yttrium scandium aluminum nitride YScAl4N6 [Cm] / r2SCAN / formation enthalpy: -1.5 eV per atom
beta-Si3N4 [P63/m] / SevenNet-l3i5+D3(BJ) (machine-learned potential) / formation enthalpy: -1.3 eV per atom [experimental value: formation enthalpy -1.226 eV/atom (powder, 298.15 K, fluorine combustion calorimetry)]
ordered Sn0.5Ge0.5Se2 [C2/m], two-dimensional structure, 1-layer slab / PBE+D3(BJ) / formation enthalpy: -0.1 eV per atom
Ba4Si3GeO12 [P1] / r2SCAN (remark: doubtful: it includes the strain energy of another functional's geometry) / formation enthalpy: -3.1 eV per atom